Calculated properties

Experimentally, unstrained GeO2 (rutile, P42/mnm) has a band gap of 4.68 eV (10 K, optical absorption). rutile GeO2 [P42/mnm, tetragonal] (-2% uniaxial strain along [100]) was studied in HSE06+D3(BJ), where its calculated band gap equals 3.6 eV.

Ba4HfO12SnTi2 [Amm2, orthorhombic] was studied in DFT-LDA, where its calculated band gap equals 2.3 eV.

HfI12WZr2 [R-3m, rhombohedral] was studied in DFT-LDA, where its calculated band gap equals 0.0 eV.

O4SiTi [Cmmm, orthorhombic] was studied in PBE0, where its calculated band gap equals 3.4 eV.

Within HSE03, GeO8Si3 [P2/m, monoclinic] (+2% biaxial strain in the (010) plane) is found to have a calculated band gap of 5.4 eV.

Li2TaNbO6 [R3] (-2.25% uniaxial strain along [0001]) was studied in DFT (PBE), where its calculated band gap equals 3.6 eV.

CaZn5 [P6/mmm, hexagonal] was studied in DFT (PBEsol), where its calculated band gap equals 0.0 eV.

Within B3PW91, In2GaAlSb4 [P-4m2] is found to have a calculated band gap of 1.1 eV.

In the lab, OZn (P63mc) shows a band gap of 3.2 eV (300 K). zincite (OZn) was studied in PBE+SOC, where its calculated band gap equals 0.8 eV.

Ba2ZrPbO6 [P4/mmm] was studied in HSE06@PBE, where its calculated band gap equals 1.5 eV.

Within HSE06 hybrid DFT, ClCs4P [P-6m2, hexagonal] is found to have a calculated band gap of 0.8 eV.

Within HSEsol, C2MgSc2 [P-6m2, hexagonal] is found to have a calculated band gap of 0.7 eV.